Calculated properties

PET-OMAD-S (machine-learned potential) predicts that Sn2Pb5Si (R3m) (remark: without LO-TO splitting) has a highest phonon wavenumber at q = 0 (without LO–TO splitting) of 287 cm⁻¹.
PBEsol gives cubic perovskite BaSnO3 (uniaxial [110] strain of +0.75%) (remark: without LO-TO splitting) a highest phonon wavenumber at q = 0 (without LO–TO splitting) of 614 cm⁻¹. Experiment gives BaSnO3 (cubic perovskite, Pm-3m) a highest zone-centre phonon of 723 cm⁻¹ (single crystal, LO3 mode, flux-grown, far-IR spectroscopy).
PBEsol predicts that Au2S (Pn-3m) (P = 6 GPa) (remark: without LO-TO splitting) has a highest phonon wavenumber at q = 0 (without LO–TO splitting) of 450 cm⁻¹.
MACE-MPA-0 (machine-learned potential) gives NaSrTa2O6 (Cmmm) (remark: without LO-TO splitting) a highest phonon wavenumber at q = 0 (without LO–TO splitting) of 685 cm⁻¹.
PET-MAD-S 1.6 (machine-learned potential) predicts that AgIn (P-6m2) (remark: without LO-TO splitting) has a highest phonon wavenumber at q = 0 (without LO–TO splitting) of 144 cm⁻¹.
PBE predicts that SiGe (P3m1) (remark: without LO-TO splitting) has a highest phonon wavenumber at q = 0 (without LO–TO splitting) of 458 cm⁻¹. As measured, Si0.5Ge0.5 (diamond-type random alloy, Fd-3m) has a highest zone-centre phonon of 490 cm⁻¹ (film, 300 K, Raman scattering).
PET-OMAD-S (machine-learned potential) gives TiTa2Nb2N5 (I4/mmm) (remark: without LO-TO splitting) a highest phonon wavenumber at q = 0 (without LO–TO splitting) of 608 cm⁻¹.
GFN1-xTB (tight binding) predicts that Al4P3As (P-4m2) (remark: without LO-TO splitting) has a highest phonon wavenumber at q = 0 (without LO–TO splitting) of 420 cm⁻¹.
MACE-MPA-0 (machine-learned potential) predicts that Al3As2Sb (Imm2) (uniaxial [010] strain of +1%) (remark: without LO-TO splitting) has a highest phonon wavenumber at q = 0 (without LO–TO splitting) of 322 cm⁻¹.
PET-OMat-S (machine-learned potential) gives Pb4ZnS4Se (Cm) (remark: without LO-TO splitting) a highest phonon wavenumber at q = 0 (without LO–TO splitting) of 267 cm⁻¹.
SevenNet-0 (machine-learned potential) gives Nb2VCN2 (P-3m1) (remark: without LO-TO splitting) a highest phonon wavenumber at q = 0 (without LO–TO splitting) of 555 cm⁻¹.
r2SCAN gives hexagonal diamond Si (P63/mmc) (remark: without LO-TO splitting) a highest phonon wavenumber at q = 0 (without LO–TO splitting) of 514 cm⁻¹. In the lab, it shows a highest zone-centre phonon of 516 cm⁻¹ (4-layer polytype, powder, Raman at room temperature).
Vashishta (force field) gives zinc-blende InP (F-43m) (biaxially strained by +2% in the (001) plane) (remark: without LO-TO splitting) a highest phonon wavenumber at q = 0 (without LO–TO splitting) of 306 cm⁻¹. Measurements on InP (F-43m) find a highest zone-centre phonon of 304 cm⁻¹ (at room temperature, by Raman scattering, on a single crystal).
MACE-MPA-0 (machine-learned potential) gives V2SiN2S2 (P-6m2) (biaxially strained by -0.8% in the (0001) plane) (remark: without LO-TO splitting) a highest phonon wavenumber at q = 0 (without LO–TO splitting) of 701 cm⁻¹.
MACE-MPA-0 (machine-learned potential) gives CsKNiF6 (F-43m) (remark: without LO-TO splitting) a highest phonon wavenumber at q = 0 (without LO–TO splitting) of 506 cm⁻¹.
PBE predicts that Ga2CO (P3m1) (remark: without LO-TO splitting) has a highest phonon wavenumber at q = 0 (without LO–TO splitting) of 640 cm⁻¹.
PW91 predicts that hcp Pd (P63/mmc) (remark: without LO-TO splitting) has a highest phonon wavenumber at q = 0 (without LO–TO splitting) of 214 cm⁻¹.
r2SCAN predicts that IrSn2 (Fm-3m) (P = 3 GPa) (remark: without LO-TO splitting) has a highest phonon wavenumber at q = 0 (without LO–TO splitting) of 157 cm⁻¹.
CHGNet 0.3.0 (machine-learned potential) gives SnSi3Ge4 (Amm2) ((001)-plane biaxial strain: -3%, cell clamped out of plane) (remark: without LO-TO splitting) a highest phonon wavenumber at q = 0 (without LO–TO splitting) of 322 cm⁻¹.
PET-OMat-S (machine-learned potential) gives W2ReO9 (P4/mmm) (remark: without LO-TO splitting) a highest phonon wavenumber at q = 0 (without LO–TO splitting) of 907 cm⁻¹.
PBE predicts that NaLaSn2O6 (Fm-3m) (remark: without LO-TO splitting) has a highest phonon wavenumber at q = 0 (without LO–TO splitting) of 813 cm⁻¹.
SevenNet-0 (machine-learned potential) predicts that zinc-blende AlP (remark: without LO-TO splitting) has a highest phonon wavenumber at q = 0 (without LO–TO splitting) of 381 cm⁻¹. In the lab, AlP (F-43m) shows a zone-centre TO phonon of 54.6 meV, or 440 cm⁻¹ (300 K).
PET-MAD-S 1.6 (machine-learned potential) predicts that InGaNAs (P3m1) (remark: without LO-TO splitting) has a highest phonon wavenumber at q = 0 (without LO–TO splitting) of 504 cm⁻¹.
SevenNet-l3i5+D3(BJ) (machine-learned potential) gives cubic InAs (F-43m) ((001)-plane biaxial strain: -3%, cell clamped out of plane) (remark: without LO-TO splitting) a highest phonon wavenumber at q = 0 (without LO–TO splitting) of 215 cm⁻¹. In the lab, unstrained InAs (zinc blende, F-43m) shows a highest zone-centre phonon of 218.7 cm⁻¹ (300 K, micro-Raman backscattering).